compound & case & experimental value & functional & cell volume per atom [Å3/atom] \\
\hline
L11 CoPt & at 12 gigapascals & CoPt (P4/mmm) at ambient pressure: volume = 13.34 Å³/atom (diffraction) & PET-OMat-S (machine-learned potential) & 12.6 \\